We ran PW91 on Ga<sub>3</sub>P<sub>2</sub>As in P3m1 (+2.25% uniaxial deformation along [0001]) and found that its computed energy band gap is 1.16 eV.

We ran PBEsol on Pb<sub>4</sub>SnS<sub>3</sub>Se<sub>2</sub> in I4mm (+1% uniaxial deformation along [100]) and found that its computed energy band gap is 0.00 eV.

When ScAgO<sub>2</sub> in P6<sub>3</sub>/mmc is calculated with PBE, the computed energy band gap is 2.18 eV. Experimentally, ScAgO2 (R-3m) has an optical gap of 3.8 eV (powder, diffuse reflectance).

When tetragonal PbTiO3 in P4mm is calculated with r2SCAN0, the computed energy band gap is 4.24 eV.

We ran PBE+D3(BJ) on WSe3 in P4/mbm (+1.5% biaxial strain in the (001) plane) and found that its computed energy band gap is 0.18 eV.

We ran r2SCAN on Sn2C in P-3m1 and found that its computed energy band gap is 0.00 eV.

We ran optB88-vdW on ordered SnS<sub>1.5</sub>Se<sub>0.5</sub> in P3m1 (biaxially strained by +1% in the (0001) plane) and found that its computed energy band gap is 0.58 eV.

When Sr2PdO3 in Immm (+1% uniaxial strain along [001]) is calculated with WC (remark: doubtful: the gap is so narrow that the bands may be crossed or inverted), the computed energy band gap is 0.08 eV.

When ordered Ge<sub>0.25</sub>Si<sub>0.75</sub> in P3m1 (at p = 8 GPa) is calculated with PBEsol (remark: doubtful: the gap is so narrow that the bands may be crossed or inverted), the computed energy band gap is 0.05 eV.

We ran r2SCAN+rVV10 on TiMoS<sub>4</sub> in P-6m2 (at p = 2 GPa) and found that its computed energy band gap is 0.00 eV.

We ran PBE on Hf<sub>3</sub>N<sub>4</sub> in I-43d and found that its computed energy band gap is 1.86 eV. When Hf3N4 (cubic (c-Hf3N4), I-43d) is measured, the band gap is 1.8 eV.

We ran HSE06 on Ba<sub>3</sub>HfTi<sub>2</sub>O<sub>9</sub> in P4/mmm (sheared by +4.5% between the [100] and [001] axes) and found that its computed energy band gap is 3.07 eV.

We ran GW (G0W0@PBE) on CaMg2Sb2 in P-3m1 and found that its computed energy band gap is 1.53 eV.

When ordered Ga<sub>0.5</sub>Al<sub>0.5</sub>P<sub>0.875</sub>As<sub>0.125</sub> in P3m1 (+1% uniaxial deformation along [0001]) is calculated with GLLB-SC, the computed energy band gap is 1.89 eV.

We ran PBE on rock-salt InN (in the unit cell of ZrN) and found that its computed energy band gap is 0.28 eV. In experiments on unstrained InN (wurtzite, P63mc), the band gap is 0.67 eV (300 K).

We ran HSE06 on ordered Zr<sub>0.5</sub>Ti<sub>0.5</sub>O<sub>2</sub> in Cmmm (uniaxially strained by +1.5% along [001], zero transverse strain) and found that its computed energy band gap is 3.54 eV. In the lab, unstrained Zr0.5Ti0.5O2 (alloy, Pbcn) shows a band gap of 3.65 eV (diffuse reflectance at room temperature).